Benchmark for 6H-perovskite Ba3TmRu2O9

Volume: experiment: 14.37 Å³/atom (diffraction) | calculated: DFT (r2SCAN) 14.35 Å³/atom